Computed values

## orthorhombic Ag2GeS3 (Cmc21), -3.6% uniaxial strain along [010]
r2SCAN results
V/N: 22 Å^3/atom
experiment: unstrained Ag2GeS3 (Cmc21): volume 22.06 Å³/atom (diffraction)

## triclinic ordered MgSn0.75Ge0.25Sb2 (P1)
TPSS results
theoretical smallest direct gap: 0.515 eV

## tetragonal Ta-Co-Al compound TaCo4Al5 (P4/mmm), +0.5% biaxial strain in the (001) plane
r2SCAN results
density of states N(E) averaged over approximately EF ± 0.2 eV: 0.418 states/eV per atom
strain energy: 0.694 meV per atom
average of the two in-plane principal stresses (tension taken as positive): 1.718 GPa

## tetragonal Mo-Zr compound Mo4Zr (I4/m), on the lattice of Ta4Zr
WC results
theoretical energy band gap: 0.0 eV

## orthorhombic tantalum selenide TaSe5 (Cmcm)
rVV10 results
remark: without LO-TO splitting
top zone-centre optical mode: 282 1/cm

## monoclinic Ca-Ni-Pt compound Ca8Ni3Pt (Pm), -1.6% uniaxial strain along [001]
PBEsol results
V/N: 28 Å^3/atom

## Ag4Mg5Tl (P4/mmm), +3% biaxial strain in the (001) plane
r2SCAN results
V/N: 20 Å^3/atom

## wadsleyite (Mg2SiO4) (Imma)
PET-OMAD-S (machine-learned potential) results
V/N: 10 Å^3/atom
experiment: volume 9.61 Å³/atom (diffraction)